Calculated properties

tetragonal Cs4 O4 Ru1 (I4/m), (001) slab, 5.9 Å slab by HSEsol (remark: not the ground state) -> ionization potential 2.74 eV
Zn2OS (I-42d), (110) surface, 3.5 Å film by WC -> ionization potential 6.31 eV
NaNiO2 (Pmmn), (010) surface, 9.0 Å film by GGA-PBEsol -> ionization potential 4.03 eV
orthorhombic Al2 As3 B1 (Imm2), (010) slab, 5.7 Å slab by LDA -> ionization potential 4.70 eV
rhombohedral C1 Si8 Sn1 (R3m), (11-20) slab, 3.8 Å slab by GGA-PBEsol -> ionization potential 5.07 eV
tetragonal Ag1 Bi1 S1 Te1 (P4/nmm), (100) slab, 4.7 Å slab by HSE -> ionization potential 5.30 eV
orthorhombic Mg1 Nb2 S4 (Pnnm), (100) slab, 5.7 Å slab by r²SCAN -> ionization potential 4.17 eV
MgZn2S2Te (Imm2), (100) surface, 6.0 Å film by LDA -> ionization potential 5.40 eV
matlockite-type BaFI, (100) slab, 9.2 Å slab by HSE06@PBE -> ionization potential 5.84 eV
cubic F6 Os1 Rb2 (Fm-3m), (111) slab, 14.9 Å slab by HSE -> ionization potential 5.25 eV
cubic As1 Rh1 Te1 (P213), (001) slab, 12.3 Å slab by LDA -> ionization potential 5.01 eV
orthorhombic Ag1 Bi3 Br2 O4 (Amm2), (110) slab, 7.8 Å slab by vdW-DF2 -> ionization potential 5.31 eV
orthorhombic Cd3 Hg2 S4 Te1 (Imm2), (010) slab, 8.5 Å slab by HSE -> ionization potential 5.44 eV
ZrS2 (R-3m), sheet, 4 layers by HISS -> ionization potential 7.51 eV [observed: ZrS2 (P-3m1): ionisation energy 6.9 eV (single crystal, (001) face, photoemission threshold)]
tetragonal Al1 Na1 Po2 (I4/mcm), (101) slab, 10.7 Å slab by GGA-PBEsol -> ionization potential 4.75 eV
orthorhombic B1 C3 K2 N3 (Fdd2), (010) slab, 13.3 Å slab by LDA -> ionization potential 3.98 eV
orthorhombic Ni1 O5 Ti2 (Cmcm), (001) slab, 4.9 Å slab by HSE -> ionization potential 6.64 eV
ZrSn2Se6, sheet by r²SCAN -> ionization potential 6.47 eV
H2 S2 Se1 Th2, Ce_{Th} in a sheet, 12.5% Ce-doped by HISS (remark: doubtful) -> ionization potential 8.30 eV
Ge1 Te1, sheet by LDA -> ionization potential 4.79 eV
rhombohedral Hg1 Mg1 S4 Zn2 (R3m), (11-20) slab, 9.8 Å slab by GGA-PBEsol -> ionization potential 5.74 eV
InSnI3 (C2/m), (110) surface, 12.9 Å film by SOGGA -> ionization potential 5.48 eV
Hf1 Mo2 O8, V_{Mo}^0 in a sheet, 33 atoms per supercell by r²SCAN (remark: doubtful) -> ionization potential 8.18 eV
tetragonal Cd1 Hg4 Se2 Te3 (I-4m2), (100) slab, 6.8 Å slab by r²SCAN -> ionization potential 5.19 eV